Computed values

When zinc-blende GaN (F-43m) is calculated with GFN1-xTB (tight binding), the shear modulus (Hill average) is 54.43 GPa, the Young's modulus (Hill average) is 137.6 GPa, the elastic constant C11 is 147.3 GPa, the elastic constant C12 is 72.25 GPa, the elastic constant C44 is 69.85 GPa and the Poisson's ratio (Hill average) is 0.264. Experimentally, it has a C11 of 285 GPa (4.7 K, picosecond acoustics). Experimentally, GaN (F-43m) has a Young's modulus of 293 GPa (film, Berkovich nanoindentation), a C12 of 149 GPa (film, 515 nm, 295 K, surface Brillouin scattering) and a C44 of 157.7 GPa (film, 515 nm, 295 K, surface Brillouin scattering). Experimentally, GaN (P63mc) has a Poisson's ratio of 0.183 (298 K). Experimentally, GaN (wurtzite, P63mc) has a shear modulus of 121 GPa (single crystal, indentation).